DFT results

Q: What does PBEsol give for Na$_{2}$SrSnBr$_{6}$ (R3, #146)?
A: The calculated bandgap is 3.36 eV.

Q: What does PBEsol+D3(BJ) give for AgAu2PSe4 (I222) (at 1.5 GPa)?
A: The calculated bandgap is 0.77 eV.

Task: estimate the HISS result for LaIr (P6$_{3}$/mmc, #194).
Answer: calculated bandgap 0.00 eV

Task: estimate the HSE06 result for Ga$_{2}$SiO$_{5}$ (Pnnm, #58).
Answer: calculated bandgap 5.40 eV

Task: estimate the r2SCAN result for Ir$_{2}$ZnAl (P4/mmm, #123).
Answer: calculated bandgap 0.00 eV

Task: estimate the HSE06 result for Rb$_{2}$YGaBr$_{6}$ (R$\bar{3}$, #148).
Answer: calculated bandgap 4.31 eV

Q: What does HSE06 give for Rh$_{2}$Cu$_{3}$ (I4/mmm, #139) (under 16 GPa pressure)?
A: The calculated bandgap is 0.00 eV.

Task: estimate the HSE12s result for Sc3GaN4 (I4/mmm).
Answer: calculated bandgap 1.80 eV

In experiments on unstrained GeO2 (rutile, P42/mnm), the band gap is 4.68 eV.
Q: What does HLE17 give for tetragonal GeO$_{2}$ (applied [001]–[100] shear of +1.5%)?
A: The calculated bandgap is 1.91 eV.

Task: estimate the r2SCAN+D3(BJ) result for HfNb$_{3}$S$_{6}$Te$_{2}$ (P3m1, #156).
Answer: calculated bandgap 0.00 eV

Experimentally, Al3GaO6 (alloy, R-3c) has a band gap of 7.88 eV (film, XPS energy-loss onset).
Q: What does HSE06 give for Al$_{3}$GaO$_{6}$ (Pc, #7) (ε_[010] = +1%, uniaxial)?
A: The calculated bandgap is 6.28 eV.

Experimentally, unstrained HfSe2 (P-3m1) has a band gap of 1.13 eV.
Task: estimate the HSE06+D3(BJ) result for 1T-HfSe2 (P-3m1) (-0.8% uniaxial strain along [11-20]).
Answer: calculated bandgap 0.73 eV

Task: estimate the PBEsol+DMFT result for MnSeTe (P3m1, #156).
Answer: calculated bandgap 0.00 eV

Q: What does PBEsol give for LaTi$_{2}$Si$_{2}$N (I4/mmm, #139) (same cell size and shape as LaRu$_{2}$Si$_{2}$N)?
A: The calculated bandgap is 0.00 eV.

Task: estimate the PBEsol result for Na$_{5}$InO$_{4}$ (C2/m, #12).
Answer: calculated bandgap 0.84 eV

Q: What does evGW0@r2SCAN give for Au2GeSSe2 (Cmc21)?
A: The calculated bandgap is 1.90 eV.

Q: What does TASK give for TiSi$_{3}$C$_{4}$ (P3m1, #156) (ε_[0001] = +2.4%, uniaxial)?
A: The calculated bandgap is 1.24 eV.

Task: estimate the revM06 result for K$_{4}$CaSnSe$_{2}$Te$_{2}$ (Pm, #6).
Answer: calculated bandgap 3.02 eV

Task: estimate the evGW0@PBEsol result for GaHI (Immm).
Answer: calculated bandgap 3.05 eV

Measurements on unstrained NbO (NaCl type, Pm-3m) find a band gap of 0 eV (a metal, no gap).
Task: estimate the PBEsol result for NbO (Pm-3m) (+3% biaxial strain in the (110) plane, other dimensions held).
Answer: calculated bandgap 0.00 eV

Task: estimate the LDA result for CsNa$_{2}$YCl$_{6}$ (R3, #146).
Answer: calculated bandgap 4.95 eV

Q: What does evGW@r2SCAN give for Cs$_{2}$LiScCl$_{6}$ (Fm$\bar{3}$m, #225)?
A: The calculated bandgap is 8.67 eV.

Task: estimate the HSE06 result for InGa3SbAs3 (Amm2).
Answer: calculated bandgap 0.58 eV

Measurements on unstrained ZnAs2 (P21/c) find a band gap of 0.92 eV.
Q: What does TASK give for ZnAs2 (P-3m1) (on the lattice of HgAs2)?
A: The calculated bandgap is 0.00 eV.